compound, space group, functional, average volume per atom [Å³ per atom], expt.
diamond cubic Si, Fd-3m, DFT (PBEsol), 20.1, "volume = 20.02 Å³/atom (298 K, diffraction)"
AlCu2Pt, #119, EAM (force field), 13.1, -